DFT results

Within r2SCAN+SOC, the (101) surface of RhPdBi4 (space group P4/mmm) (15.4 Å film) is found to have a density of states within about 0.2 eV of the Fermi level of 0.560 states/eV per atom.
A neutral missing Sr atom in trigonal ordered Ba0.5Sr0.5AgP (space group P-3m1, No. 164) (24-atom cell) was studied in HSE, where its calculated widest gap near the Fermi level equals 0.733 eV and its calculated gap between filled and empty levels equals 0.000 eV.
The (101) surface of Ti2Ag (space group I4/mmm) (8.4 Å film) was studied in HISS (remark: doubtful: it includes the strain energy of another functional's geometry), where its surface energy equals 2.15 J/m².
Within HSE03, a Li dopant on a Mg site in antiperovskite MgCo3C (1 in 8) (remark: doubtful) is found to have a net spin moment of the cell of 44.45 μB.
A film with its surfaces parallel to the (001) planes of trinickel phosphide (about 10 Å thick, with Co for the outermost Ni) was studied in HISS, where its net magnetic moment equals 0.33 μB per atom.
Within PET-OMat-S (machine-learned potential), a neutral Pt-on-Mg antisite (site 1 of 2) in tetragonal Mg-Pt-Al compound Mg4Pt5Al (space group P4/mmm, No. 123) (40-atom cell, from the pure elements) is found to have a formation energy of 1.41 eV.
The (110) surface of WRu2Ga (space group P4/mmm) (6.3 Å film) was studied in optB88-vdW, where its density of states within about 0.2 eV of the Fermi level equals 0.907 states/eV per atom.
Within GGA-PBEsol, tetragonal ordered In0.5Ga0.5Te (101) (space group I4/mcm, No. 140) (7.8 Å film) is found to have a calculated smallest direct gap of 0.563 eV.
Within HSE, an Ag dopant on a Si site in hexagonal cobalt silicide (Co3Si) (space group P6_3/mmc, No. 194) (1 in 6) is found to have a spin polarisation near the Fermi level of -18.99 %, a net spin moment of the cell of 31.21 μB and a largest spin moment on one atom of 1.976 μB.
The (100) surface of La2Ni2In (space group P4/mbm) (3.8 Å film) was studied in r²SCAN, where its calculated band gap equals 0.00 eV. In experiments on bulk La2Ni2In (P4/mbm), the band gap is 0 eV (a metal, no gap).
tetragonal Sc-Fe-Ag compound Sc2FeAg (space group P4/mmm, No. 123) was studied in PET-OMat-S (machine-learned potential) (remark: without LO-TO splitting), where its highest zone-center phonon frequency equals 278 cm⁻¹.
Within SevenNet-0 (machine-learned potential), a neutral missing Mg atom in a sheet of magnesium manganese iodide (Mg2MnI6) (36-atom cell, from the pure elements) is found to have a formation energy of 2.92 eV.
Ag4Hg2Sn2SOTe6 (space group Cm) was studied in SevenNet-0 (machine-learned potential), where its formation energy equals -0.22 eV per atom.
A (11-20)-oriented surface of trigonal rubidium sodium manganese hydride (Rb2NaMnH6) (space group P-3m1, No. 164) (11.9 Å film) was studied in GGA-PBEsol, where its work function equals 2.05 eV.
Within r²SCAN, Ga substituting for Zn (site 1 of 3) in Mg3La2Zn3 (space group R3m) (1 in 12) is found to have a lattice constant a of 5.070 Å, a lattice constant c of 24.82 Å, a mean distance from the doped site to its 8 nearest neighbours of 3.045 Å and a change in volume per atom of 0.124 %.
Within GGA-PBEsol, the (001) surface of TiNb4C4 (space group I4/m) (8.9 Å film) is found to have a surface energy of 2.00 J/m².
Within GGA-PBEsol, a neutral Hf-on-Ga antisite (next to 8 Ga and 4 Hf) in tetragonal Hf-Mo-Ga compound HfMoGa6 (space group P4/mmm, No. 123) (32-atom cell, from the pure elements) is found to have a formation energy of 1.35 eV.
orthorhombic ordered Ba0.5Sr0.5MgIn3 (space group C222, No. 21) was studied in PET-OMat-S (machine-learned potential), where its bulk modulus equals 34 GPa.
Within LDA, a (010)-oriented surface of monoclinic gallium aluminum phosphide (Ga2AlP3) (space group Cc, No. 9) (11.6 Å film) is found to have an electron affinity of 4.42 eV.
Within PBEsol+DMFT, cubic Rh-Ni compound RhNi3 (111) (space group Pm-3m, No. 221) (6.2 Å film) is found to have a calculated band gap of 0.00 eV.
A neutral missing Te atom (next to 4 Cd) in monoclinic PbCd3Se2Te2 (space group Pm, No. 6) (32-atom cell, from the pure elements) was studied in PET-OMat-S+D3(BJ) (machine-learned potential), where its formation energy equals 2.34 eV.
orthorhombic ordered Ga0.125Al0.875Sb0.5As0.5 (space group Pmm2, No. 25) was studied in SevenNet-l3i5 (machine-learned potential), where its volume equals 27.1 Å³ per atom.
Within r²SCAN, Cu substituting for Co in CoNiAs (space group F-43m) (1 in 8) (remark: doubtful) is found to have a substitution energy of -0.04 eV.
Within r²SCAN, tetragonal Mn-Fe-Co compound Mn5FeCo4 (110) (space group P4/mmm, No. 123) (4.0 Å film) is found to have a density of states within about 0.2 eV of the Fermi level of 0.468 states/eV per atom, a spin polarisation near the Fermi level of -19.40 % and a largest spin moment on one atom of 4.111 μB.
Within HSE06+D3(BJ), HfPt4S2Se8 (space group P-3m1) is found to have a calculated widest gap near the Fermi level of 0.548 eV and a calculated gap between filled and empty levels of 0.548 eV.
The (11-20) surface of Ti2VMoC4 (space group R3m) (7.5 Å film) was studied in r2SCAN+SOC, where its density of states within about 0.2 eV of the Fermi level equals 0.391 states/eV per atom.
orthorhombic ordered Hg0.5Zn0.5S (010) (space group Pmn2_1, No. 31) (8.0 Å film) was studied in HSE, where its mean distance to the nearest neighbour equals 2.375 Å, its distance between the film's outermost nuclei equals 6.165 Å and its shortest distance between two atoms equals 2.316 Å.
A Si dopant on a N site (site 4 of 5) in orthorhombic ordered Sc0.75Ga0.25N (space group Pmmm, No. 47) (6.25% Si) was studied in r²SCAN, where its lattice constant a equals 3.218 Å, its lattice constant b equals 4.385 Å, its lattice constant c equals 13.61 Å, its mean distance from the doped site to its 6 nearest neighbours equals 2.597 Å and its change in volume per atom equals 9.671 %.
Within PET-OMat-S (machine-learned potential), orthorhombic Ti-W-Co-Al compound TiWCo6Al4 (space group Pmmm, No. 47) is found to have a bulk modulus of 176 GPa.
Within GGA-PBEsol, tetragonal La-Cu compound La3Cu2 (space group I4/mmm, No. 139) (remark: without LO-TO splitting) is found to have a highest zone-center phonon frequency of 114 cm⁻¹.
An In dopant on a Pd site in monoclinic tantalum palladium sulfide (Ta2PdS6) (space group C2/m, No. 12) (1 in 5) was studied in rVV10, where its density of states within about 0.4 eV of the Fermi level equals 0.132 states/eV per atom.
monoclinic BaI2O6 (110) (space group C2/c, No. 15) (12.3 Å film) was studied in HSE, where its calculated band gap equals 5.20 eV.